DFT results

VCrF6 [R-3]
functional: DFT (LDA)
atomic volume: 11 Å³ per atom

ordered Al0.5In0.5 [P4/mmm]
functional: DFT-r2SCAN
atomic volume: 21 Å³ per atom

CoZn [P63/mmc]
functional: PET-OMat-S (machine-learned potential)
atomic volume: 12 Å³ per atom

CsKSe3 [Cm]
functional: PET-OMat-S+D3(BJ) (machine-learned potential)
atomic volume: 34 Å³ per atom

SrMg2Bi2 [P-3m1]
functional: PET-OMAD-S (machine-learned potential)
atomic volume: 31 Å³ per atom

MgCdZn2O4 [Amm2]
functional: CHGNet 0.3.0 (machine-learned potential)
atomic volume: 14 Å³ per atom

Ba2ZrTiO6 [P4mm]
functional: MACE-MPA-0 (machine-learned potential)
atomic volume: 14 Å³ per atom

Ta5Nb [P2/m]
functional: DFT-r2SCAN
atomic volume: 18 Å³ per atom

bcc tantalum metal
functional: DFT-PBEsol
atomic volume: 18 Å³ per atom
experiment: volume 18.06 Å³/atom (diffraction)

AuCuSnBi [P3m1]
functional: DFT-PBE
atomic volume: 23 Å³ per atom

Ti4CoAlN2 [P-6m2]
functional: DFT-PBEsol
atomic volume: 12 Å³ per atom

cubic perovskite sodium antimonate
functional: SevenNet-l3i5 (machine-learned potential)
atomic volume: 12 Å³ per atom
experiment: NaSbO3 (R-3): volume 12.92 Å³/atom (diffraction)

Ag3NO4 [P-43n]
functional: DFT-PBE
atomic volume: 13 Å³ per atom

AlNO4 [I-4]
functional: PBE+D3
atomic volume: 11 Å³ per atom

PtPdSi [I-4m2]
functional: DFT-r2SCAN
atomic volume: 15 Å³ per atom

L10 PdPt [P4/mmm]
functional: DFT-PBE
atomic volume: 15 Å³ per atom

Ta2O5 (tantala) [Pbam]
functional: DFT-PBE
atomic volume: 18 Å³ per atom
experiment: Ta2O5 (Pmmm): volume 12.73 Å³/atom (diffraction)

ordered AlP0.25Sb0.75 [Amm2]
functional: PET-OMAD-S (machine-learned potential)
atomic volume: 27 Å³ per atom

WSTe [Pm]
functional: optB88-vdW
atomic volume: 23 Å³ per atom

ordered Mg0.25Zn0.75O [Pm-3m]
functional: MACE-MPA-0+D3(BJ) (machine-learned potential)
atomic volume: 10 Å³ per atom

CoNiB2 [Pmc2_1]
functional: DFT-PBE
atomic volume: 8 Å³ per atom

ordered HgTe0.25Se0.75 [P-43m]
functional: Stillinger-Weber (force field)
atomic volume: 29 Å³ per atom

layered hexagonal aluminum nitride
functional: DFT-PBE
atomic volume: 10 Å³ per atom
experiment: AlN (P63mc): volume 10.43 Å³/atom (diffraction)

TiNi5BSi2 [Amm2]
functional: MACE-MPA-0 (machine-learned potential)
atomic volume: 11 Å³ per atom

ordered Si0.5Sn0.5 [F-43m]
functional: rev-vdW-DF2
atomic volume: 28 Å³ per atom

CdCaPCl [P-6m2]
functional: DFT-PBE
atomic volume: 28 Å³ per atom

InGa5P3As3 [Cm]
functional: GFN1-xTB (tight binding)
atomic volume: 23 Å³ per atom

AgPS3 [C2/m]
functional: DFT-r2SCAN
atomic volume: 22 Å³ per atom
experiment: volume 21.13 Å³/atom (diffraction)

Zr2HO3 [Pn-3m]
functional: DFT-PBE
atomic volume: 11 Å³ per atom

ordered Ta0.5Nb0.5Te4 [P422]
functional: PET-MAD-S 1.6 (machine-learned potential)
atomic volume: 30 Å³ per atom

MgSn3O4 [Cm]
functional: SevenNet-l3i5+D3(BJ) (machine-learned potential)
remark: doubtful: it relaxed to a cell whose proportions differ from the given one's by over 8%
atomic volume: 15 Å³ per atom

CsPbIBr2 (cesium lead iodide dibromide) [P4/mmm]
functional: DFT-PBE
atomic volume: 46 Å³ per atom